Simulation summary

formula  space group  system  theory  computed lowest direct bandgap [eV]  measured
orthorhombic titanium orthosilicate (TiSiO4)  No. 47  -  PBE0  3.614  -
cubic sodium metaniobate (NaNbO3)  No. 221  8 GPa  SCAN0  5.053  NaNbO3 (Pbcm) at ambient pressure: smallest direct gap 4.45 eV (295 K, spectroscopic ellipsometry)